Simulation summary

We ran r2SCAN on NiInSn2 [P-6m2, #187] (remark: doubtful) and found that its density of states within about 0.2 eV of the Fermi level is 0.582 states/eV per atom.

We ran PBEsol on C49-TiSi2 and found that its volume is 13.9 Å³ per atom. Measurements on TiSi2 (Fddd) find a volume of 14.14 Å³/atom (diffraction).

When 3C-SiC [F-43m] (+0.5% biaxial strain in the (001) plane) is calculated with EDIP (force field) (remark: without LO-TO splitting), the top optical phonon is 1099 cm⁻¹. When unstrained SiC (3C (zinc blende), F-43m) is measured, the highest zone-centre phonon is 797.5 cm⁻¹ (292 K, FTIR reflectance).

When NbVS5 [Pmn2_1, #31] is calculated with PBEsol (remark: doubtful: it includes the strain energy of another functional's geometry), the energy of formation is -0.55 eV per atom.

We ran PBEsol on PtCd2 [Fm-3m] and found that its density of states within about 0.2 eV of the Fermi level is 0.312 states/eV per atom, its mean Fermi velocity is 10.45 10⁵ m/s, its shear modulus (Hill average) is 15.60 GPa, its Young's modulus (Hill average) is 44.55 GPa, its elastic constant C11 is 122.8 GPa and its elastic constant C12 is 92.04 GPa.

We ran PBEsol on Pt10Zn3Sn3 [Amm2, #38] (+2.4% biaxial strain in the (100) plane, other dimensions held) (remark: doubtful: the average over energy may be far from the value at the Fermi level itself, and can even change the other way) and found that its density of states within about 0.4 eV of the Fermi level is 0.326 states/eV per atom.

We ran PBEsol on In4AlP2As3 [I-4m2, #119] and found that its calculated smallest direct gap is 0.368 eV.

When NaAsF4 [Cmcm, #63] is calculated with PBEsol (remark: doubtful), the mean electron mass is 2.08 electron masses.

When Tl2As2TiS6 [P-3, #147] is calculated with PW91, the volume is 25.2 Å³ per atom.

We ran PBE on CoNiB2 [Amm2, #38] and found that its calculated band gap is 0.00 eV.

We ran MACE-MPA-0 (machine-learned potential) on BiMn2VO7 [Cm, #8] (-2% biaxial strain in the (001) plane) and found that its volume is 12.6 Å³ per atom.

When MoN [P6_3/mmc, #194] (-1.5% biaxial strain in the (0001) plane) is calculated with PBE, the strain normal to the (0001) plane is 0.842 %.

When PtNiSi [F-43m] (at 15 GPa) is calculated with revPBE, the density of states within about 0.2 eV of the Fermi level is 0.582 states/eV per atom and the mean Fermi velocity is 6.922 10⁵ m/s.

We ran PBE+U on Ba2NiWO6 [Fm-3m] and found that its lattice constant a is 8.175 Å. In experiments on it, a = 8.064 Å (diffraction).

We ran PBE on KAgGeF6 [F-43m, #216] and found that its static permittivity is 7.9.

When In3GaPAs3 [Pmm2, #25] (-3% biaxial strain in the (001) plane) is calculated with PBEsol, the lattice constant a is 4.062 Å, the lattice constant b is 8.147 Å, the lattice constant c is 6.121 Å, the density is 5.493 g/cm³, the mean distance to the nearest neighbour is 2.481 Å and the shortest distance from In to its first shell of neighbours is 2.519 Å.

We ran rigid-ion Morse (force field) on Sr2TiSnO6 [I4/m] (-1.5% biaxial strain in the (100) plane) (remark: doubtful) and found that its energy relative to the unstrained cell is 6.045 meV/atom and its mean in-plane stress, positive in tension is -5.187 GPa.

We ran rev-vdW-DF2 on Sc3AlB2N6 [Amm2, #38] and found that its mean electron mass is 0.41 electron masses.

We ran PBEsol on Mn3NiN [Pm-3m, #221] (-0.75% uniaxial strain along [001]) and found that its spin polarisation near the Fermi level is 5.29 %, its largest spin moment on one atom is 1.831 μB, its energy relative to the unstrained cell is 0.617 meV/atom and its uniaxial stress, positive in tension is -1.953 GPa.

When W3MoO12 [I4mm, #107] (+2% uniaxial strain along [110], other dimensions held) is calculated with LDA, the calculated band gap is 0.29 eV.

We ran HSE06 on a 2D form of NdLaBr4 (+6% biaxial strain in its plane) and found that its largest spin moment on one atom is 3.641 μB.

When Cu2Ag5In3 [Pm, #6] (at 6 GPa) is calculated with WC, the volume is 17.2 Å³ per atom.

When a 2D form of TiZr2S6 is calculated with PBE, the electron affinity is 5.54 eV.

We ran LDA on CdI2-type SnSe2 (+1% uniaxial strain along [1-100]) (remark: without LO-TO splitting) and found that its top optical phonon is 242 cm⁻¹.

When In3GaAs3Bi [Amm2] is calculated with r²SCAN+D4, the volume is 29.1 Å³ per atom.

When ZnSiO3 [Imm2] (+2.4% biaxial strain in the (100) plane, other dimensions held) is calculated with PBEsol, the hole mass (harmonic mean over directions) is 0.923 m_e, the energy relative to the unstrained cell is 14.49 meV/atom and the mean in-plane stress, positive in tension is 10.83 GPa.

When B2NP [P-6m2, #187] is calculated with rev-vdW-DF2, the elastic constant C44 is 8.98 GPa.

We ran LDA on HfZrN2 [Fdd2, #43] and found that its density of states within about 0.4 eV of the Fermi level is 0.256 states/eV per atom.

We ran PBE on face-centered cubic Pt and found that its density of states within about 0.2 eV of the Fermi level is 1.896 states/eV per atom and its mean Fermi velocity is 3.995 10⁵ m/s.

We ran PBEsol on CoAl3 [Pm-3m] (+3% uniaxial strain along [111]) and found that its density of states within about 0.2 eV of the Fermi level is 0.383 states/eV per atom and its energy relative to the unstrained cell is 5.856 meV/atom.

When Al3PAs2 [Imm2, #44] (-1.5% uniaxial strain along [010], other dimensions held) is calculated with r2SCAN, the calculated smallest direct gap is 1.957 eV.

We ran rVV10 on TaNbN2 [Imm2] and found that its hole mass (harmonic mean over directions) is 0.186 m_e.